We ran r2SCAN meta-GGA on LaTiSbO6 in P-1, no. 2 and found that its cell volume per atom is 14 Å3/atom.

We ran optB86b-vdW on MoAs2Te2 in P3m1, no. 156 and found that its cell volume per atom is 26 Å3/atom.

When Y3NbO7 in I2_13, no. 199 is calculated with r2SCAN meta-GGA, the cell volume per atom is 13 Å3/atom.

When BSCl in P321, no. 150 is calculated with optB86b-vdW, the cell volume per atom is 17 Å3/atom.

When RbTlPdI4 in P4/mmm is calculated with vdW-DF-cx, the cell volume per atom is 41 Å3/atom.

When AgTiO2F in Ima2, no. 46 is calculated with r2SCAN meta-GGA, the cell volume per atom is 12 Å3/atom.

We ran r2SCAN meta-GGA on Li4CaW3O12 in P2/c, no. 13 and found that its cell volume per atom is 11 Å3/atom.

When PbS in R-3m, no. 166 is calculated with rev-vdW-DF2, the cell volume per atom is 27 Å3/atom. Experiment gives PbS (Fm-3m) a volume of 26.06 Å³/atom (250 K, diffraction).

When pyrochlore La2Hf2O7 in Fd-3m is calculated with HSEsol, the cell volume per atom is 14 Å3/atom.

We ran r²SCAN+rVV10 on NaTi6B10Sb2 in P-3m1, no. 164 and found that its cell volume per atom is 11 Å3/atom.

When Na2Mg5HfTa4Ru4 in I4mm, no. 107 is calculated with r2SCAN meta-GGA, the cell volume per atom is 20 Å3/atom.

We ran r2SCAN meta-GGA on BaHf2Al20 in Fd-3m and found that its cell volume per atom is 18 Å3/atom.

We ran r2SCAN meta-GGA on Nb5Si2N8 in P-6m2, no. 187 and found that its cell volume per atom is 11 Å3/atom.

When spinel MnFe2O4 is calculated with r²SCAN+U, the cell volume per atom is 11 Å3/atom. In experiments on it, the volume is 10.96 Å³/atom (diffraction).

When Zr4Se5 in I4/m, no. 87 is calculated with r2SCAN meta-GGA, the cell volume per atom is 22 Å3/atom.

When Hg4SeS3 in Pmn2_1, no. 31 is calculated with r²SCANh, the cell volume per atom is 27 Å3/atom.

When NaLiSnTe2 in Pnma, no. 62 is calculated with r²SCAN+rVV10, the cell volume per atom is 28 Å3/atom.

We ran r2SCAN meta-GGA on Al5P3Te3 in Cc, no. 9 and found that its cell volume per atom is 25 Å3/atom.

When K8Na7RuC16 in Pm, no. 6 is calculated with r2SCAN meta-GGA, the cell volume per atom is 18 Å3/atom.

We ran r2SCAN meta-GGA on Mn5Ga2Al in I4/mmm and found that its cell volume per atom is 14 Å3/atom.

When K2Mg2Te3 in Cmme, no. 67 is calculated with r2SCAN meta-GGA, the cell volume per atom is 38 Å3/atom.

We ran HSE06+D3 on InGaO2(OH)2 in P2_1/m, no. 11 and found that its cell volume per atom is 9 Å3/atom.

We ran r2SCAN meta-GGA on Li2MgAl20 in I4/mmm, no. 139 and found that its cell volume per atom is 16 Å3/atom.

We ran r²SCAN+rVV10 on LiMgPtGa in P6_3mc, no. 186 and found that its cell volume per atom is 16 Å3/atom.